First-principles data

Zn2HgCd3Te6 [P3m1] was studied in hybrid DFT (HSE06), where its volume equals 33.2 Å³/atom.
Within optPBE-vdW, Al5Ru [Pmmm] is found to have a volume of 15.4 Å³/atom.
Within DFT (r2SCAN), HfSrF6 [Fm-3m] is found to have a volume of 21.6 Å³/atom. Measurements on HfSrF6 (P21/c) find a volume of 15.94 Å³/atom (293 K, diffraction).
Au3InAl2 [P4/mmm] was studied in optB88-vdW, where its volume equals 18.7 Å³/atom.
Within DFT (PBEsol), LiAuO2 [C2/m] is found to have a volume of 11.2 Å³/atom.
TaTi2B6 [P6/mmm] was studied in MACE-MPA-0 (machine-learned potential), where its volume equals 8.8 Å³/atom.
Within PET-OMat-S (machine-learned potential), corundum-type Ti2O3 [R-3c] is found to have a volume of 10.6 Å³/atom. As measured, Ti2O3 (R-3c) has a volume of 10.44 Å³/atom (diffraction).
Cu3Si [P63/mmc] was studied in HSE12, where its volume equals 12.0 Å³/atom.
Within SevenNet-l3i5 (machine-learned potential), Ba2O8IBr3 [C2] is found to have a volume of 22.7 Å³/atom.
Within DFT (r2SCAN), Co3Al2B2 [Cmmm] is found to have a volume of 9.6 Å³/atom.
V3Al [P4/mmm] was studied in PET-OMat-S (machine-learned potential), where its volume equals 14.0 Å³/atom.
CsGeAs [P3m1] was studied in PBEsol+D3, where its volume equals 29.5 Å³/atom.
ScZrLa2Ge2 [Immm] (at 4 GPa) was studied in DFT (r2SCAN), where its volume equals 24.4 Å³/atom.
Within hybrid DFT (HSE06), Ga2AgCa3 [P4/mmm] is found to have a volume of 25.3 Å³/atom.
SnPbNa2Cl6 [R3] (-2% uniaxial strain along [0001]) was studied in DFT (r2SCAN), where its volume equals 28.4 Å³/atom.
Within DFT-LDA, barium oxide (BaO) [P6_3/mmc] is found to have a volume of 23.8 Å³/atom.